First-principles data

Within GGA-PBEsol, AgFe2Se2 in I4/mmm, No. 139 is found to have a density of 7.562 g/cm³, a mean distance to the nearest neighbour of 2.537 Å, a lattice constant a of 3.420 Å, a lattice constant c of 14.17 Å and a mean distance from the Ag site to its 12 nearest neighbours of 3.168 Å.
Within LAK, PdPt7 in Fm-3m, No. 225 (remark: doubtful: it includes the strain energy of another functional's geometry) is found to have an energy of formation of 0.01 eV/atom.
PdPtFe6 in C2/m, No. 12 (C2/m-ordered) was studied in GGA-PBEsol, where its volume equals 12.4 Å³/atom.
Within r²SCAN, Zn4Hg3Te7 in R3m, No. 160 (ordered, space group R3m, 14% unlike pairs) is found to have an energy of formation of -0.38 eV/atom.
HfSn4S8Se2 in C2/m was studied in r2SCAN+D3(BJ), where its calculated band gap equals 0.83 eV.
AuCaP in I-4m2, No. 119 was studied in HSE, where its lowest optical phonon at the zone centre (negative if imaginary) equals 53.33 cm⁻¹.
Within optPBE-vdW, AgIr5 in P4/mmm, No. 123 is found to have a bulk modulus of 251 GPa.
LuLaP2 in R-3m, No. 166 was studied in MACE-MPA-0 (machine-learned potential), where its volume equals 24.1 Å³/atom.
Within HSE, BiCu2 in P6_3/mmc, No. 194 is found to have a calculated band gap of 0.00 eV.
C10H10Br4N2Pt in C2/m (on the lattice of C10H10Cl4N2Pt) was studied in HSE06+D3(BJ), where its calculated band gap equals 1.88 eV.
Within r²SCAN, VGaTi3Se8 in R3m, No. 160 is found to have a calculated band gap of 0.00 eV.
Within r²SCAN, Mn2GeSe4 in I-42m (-0.8% uniaxial strain along [001]) (remark: doubtful: it relaxed to a cell whose proportions differ from the given one's by over 8%) is found to have a calculated band gap of 1.64 eV.
Within HSE, Fe3As2O8 in P-1, No. 2 (biaxially strained by +2% in the (001) plane, cell otherwise fixed) (remark: doubtful: two programs disagree under PBEsol) is found to have an energy relative to the unstrained cell of 6.381 meV/atom.
Within HSE, Ba2OTe in P4/nmm, No. 129 is found to have a calculated smallest direct gap of 2.658 eV. In experiments on it, the optical gap is 3.0 eV (approximate value).
Within HSE, GeO2 in P21 is found to have a calculated smallest direct gap of 5.437 eV. In the lab, GeO2 (rutile, P42/mnm) shows a band gap of 4.68 eV.
CdCo3Ca2 in R-3m, No. 166 (ferromagnetic alignment) was studied in HISS, where its calculated band gap equals 0.00 eV.
Within BEEF-vdW, Ti2LaBaN5 in P4/mmm, No. 123 is found to have a density of states within about 0.2 eV of the Fermi level of 0.635 states/eV per atom.
Within HSE, Ru3AgNi2Pt2 in I4mm, No. 107 is found to have a volume of 13.5 Å³/atom.
HBr (hydrogen bromide) in I4mm, No. 107 was studied in GW (G0W0 from PBE), where its calculated smallest direct gap equals 7.070 eV.
Within SevenNet-0 (machine-learned potential), InSc2YAs in P4/mmm, No. 123 is found to have a lowest optical phonon at the zone centre (negative if imaginary) of -66.87 cm⁻¹.
Within r²SCAN, CuPtPS2 in Cmc2_1, No. 36 is found to have a lattice constant a of 3.684 Å, a lattice constant b of 15.70 Å, a lattice constant c of 5.732 Å, a density of 7.087 g/cm³ and a mean distance to the nearest neighbour of 2.214 Å.
Within GGA-PBEsol, anti-CdCl2-type diyttrium carbide (+3.38% shear deformation between [11-20] and [0001]) is found to have a density of states within about 0.2 eV of the Fermi level of 0.924 states/eV per atom, a mean Fermi velocity of 2.287 10⁵ m/s, an energy relative to the unstrained cell of 0.838 meV/atom and a shear stress of 0.389 GPa.
Within GGA-PBEsol, TlKI2 in R-3m, No. 166 (at a pressure of 6 GPa) is found to have a volume of 33.3 Å³/atom.
Within rVV10, C12H11Cl3CoN6 in P-1, No. 2 (at a pressure of 0.5 GPa) is found to have a volume of 11.3 Å³/atom. Experiment gives C12H11Cl3CoN6 (P-1) at ambient pressure a volume of 11.87 Å³/atom (100 K, diffraction).